Computed values

Q: What does DFT-r2SCAN give for Rb2IrAgH6 (P-3m1)?
A: The volume is 16.5 Å³/atom.

Q: What does DFT-r2SCAN give for BaCuAg (P-6m2)?
A: The volume is 27.3 Å³/atom.

Q: What does r2SCAN+U+rVV10 give for Tl2VI4Cl2 (C2/m)?
A: The volume is 32.6 Å³/atom.

Task: estimate the DFT-r2SCAN result for ScRhGa3 (Pm-3m).
Answer: volume 16.0 Å³/atom

Q: What does r2SCAN+rVV10 give for RbLiHg2Cl6 (R-3)?
A: The volume is 29.4 Å³/atom.

Q: What does DFT-r2SCAN give for Mg2Co5GaB2 (P4/mbm)?
A: The volume is 10.5 Å³/atom.

Task: estimate the DFT-r2SCAN result for Ca3PdGa3 (C2/m).
Answer: volume 23.7 Å³/atom

Task: estimate the r2SCAN+U result for NiP2O7 (P-1).
Answer: volume 12.9 Å³/atom

Task: estimate the DFT-r2SCAN result for MgNi (P6_3/mmc).
Answer: volume 14.3 Å³/atom

Q: What does r2SCAN+rVV10 give for Tl3OAt (P6_3/mmc)?
A: The volume is 29.2 Å³/atom.

Q: What does DFT-r2SCAN give for BaAgB9O15 (R3c)?
A: The volume is 12.2 Å³/atom.

Experimentally, PrB6 (Pm-3m) has a volume of 10.00 Å³/atom (diffraction).
Task: estimate the DFT-r2SCAN result for PrB6 (Pm-3m).
Answer: volume 10.1 Å³/atom

Q: What does r2SCAN+rVV10 give for RhGe2Te2Se2 (C2/m)?
A: The volume is 24.1 Å³/atom.

Task: estimate the r2SCAN+rVV10 result for PdSnBi (F-43m).
Answer: volume 24.3 Å³/atom

Q: What does DFT-r2SCAN give for Na2Sr2Tl (I4/mmm)?
A: The volume is 39.5 Å³/atom.

Task: estimate the DFT-r2SCAN result for Sr8CoMn2N8 (C2/m).
Answer: volume 18.7 Å³/atom